When rhombohedral V4Nb3 in R-3m, rhombohedral (on the lattice of V4Mo3) is calculated with r²SCAN, the calculated band gap is 0.00 eV.
We ran LDA on G-phase MnAl12 (+0.75% biaxial strain in the (001) plane) and found that its calculated band gap is 0.00 eV.
When orthorhombic thallium lead iodide in Pnma, orthorhombic is calculated with r²SCAN0, the calculated band gap is 3.91 eV. In experiments on TlPbI3 (Cmcm), the band gap is 2.25 eV (single crystal).
We ran HSE06 on rhombohedral In2Sn3S3Te3 in R3m, rhombohedral and found that its calculated band gap is 0.00 eV.
We ran r²SCAN on tetragonal Cs2GaInI6 in P4/mmm, tetragonal and found that its calculated band gap is 0.00 eV.
When SnPbAs2 in R3m (+2.4% shear strain between [11-20] and [1-100]) is calculated with HSE12, the calculated band gap is 0.00 eV.
When trigonal In2Ga2PSb3 in P3m1, trigonal is calculated with WC, the calculated band gap is 0.00 eV.
We ran HSE06 on Mg5ZnSe3Te3 in P3m1 (-1.5% biaxial strain in the (11-20) plane) and found that its calculated band gap is 2.53 eV.
We ran vdW-DF-cx on tetragonal bismuth oxyselenide in I4/mmm, tetragonal and found that its calculated band gap is 0.37 eV.
When MgBe2Zn3Te6 in P3m1 is calculated with HSE06, the calculated band gap is 2.59 eV.
We ran LDA on tetrataenite (FeNi) (at 2 GPa) and found that its calculated band gap is 0.00 eV.
When CsPbBr3 in P4/mbm (-1.2% biaxial strain in the (001) plane) is calculated with DD-RSH-CAM, the calculated band gap is 3.13 eV.
When trigonal InGa7Se5S3 in P3m1, trigonal is calculated with HSE12s, the calculated band gap is 2.03 eV.
When monoclinic C4F12O5Sb2 in C2/c, monoclinic (at 1 GPa) is calculated with rev-vdW-DF2, the calculated band gap is 4.17 eV.
We ran HISS on tetragonal GdCoPb5 in P4/mmm, tetragonal (+1% biaxial strain in the (001) plane) and found that its calculated band gap is 0.00 eV.
When A15 Cr3Rh (+1.5% shear strain between [110] and [001]) is calculated with HSE06, the calculated band gap is 0.00 eV. Experimentally, unstrained Cr3Rh (A15, Pm-3n) has a band gap of 0 eV (a metal, no gap).
We ran HSE06 on Bi2S3 in P31c (-0.8% biaxial strain in the (0001) plane) and found that its calculated band gap is 1.73 eV. In the lab, unstrained Bi2S3 (Pnma) shows a band gap of 1.3 eV (298 K).
We ran HSEsol on monoclinic C7H8N4Te in P2_1, monoclinic (at 3 GPa) and found that its calculated band gap is 1.77 eV.
When rhombohedral Ti3Ru4Sb in R-3m, rhombohedral (on the lattice of Sc3Ru4Sb) is calculated with PBEsol, the calculated band gap is 0.00 eV.
We ran LDA on tetragonal V5Ru2Fe in I4/mmm, tetragonal (+1% uniaxial strain along [001]) and found that its calculated band gap is 0.00 eV.
We ran r²SCAN+SOC on orthorhombic LaCoIr in Imma, orthorhombic (at 10 GPa) and found that its calculated band gap is 0.00 eV.
When monoclinic Rh6PdCu in C2/m, monoclinic (C2/m order with 83% unlike pairs) is calculated with HSE06, the calculated band gap is 0.00 eV.
We ran DD-RSH-CAM on zinc-blende CdS in F-43m (+1.5% shear strain between [110] and [001]) and found that its calculated band gap is 2.57 eV. Measurements on unstrained CdS (zincblende, F-43m) find a band gap of 2.4 eV (300 K, direct).
When Cs2NiBi2 in Cmcm is calculated with r²SCAN, the calculated band gap is 0.33 eV.
We ran HSE06+D3(BJ) on 2H-tantalum(IV) sulfide (+1% biaxial strain in the (0001) plane, other dimensions held) and found that its calculated band gap is 0.00 eV.
When tetragonal HfIrFeB2 in I-4m2, tetragonal is calculated with HSE06, the calculated band gap is 0.00 eV.
When orthorhombic Cd2Mg3S3Se2 in Imm2, orthorhombic (+1.6% biaxial strain in the (010) plane, other dimensions held) is calculated with r²SCAN, the calculated band gap is 2.31 eV.
We ran HSE06 on tetragonal AuCu2Al in P4/mmm, tetragonal and found that its calculated band gap is 0.00 eV.
When tetragonal Cs2GeCl3Br in I4mm, tetragonal (on the lattice of Cs2SnCl3Br) is calculated with DD-PBE0 (remark: doubtful: differences from other cells or methods may come from unequal k-meshes, smearings or other settings), the calculated band gap is 3.60 eV.
We ran r²SCAN on infinite-layer SrCuO2 in P4/mmm, tetragonal (-0.75% uniaxial strain along [001]) and found that its calculated band gap is 0.00 eV. As measured, unstrained SrCuO2 (phase not stated) has an optical gap of 1.8 eV (charge-transfer gap).
When Sn3S2Se2Te2 in P3m1 is calculated with HSE06+D3(BJ), the calculated band gap is 0.00 eV.
When AlBrI2 in P-1 (at 2 GPa) is calculated with HSE06+D3, the calculated band gap is 3.74 eV.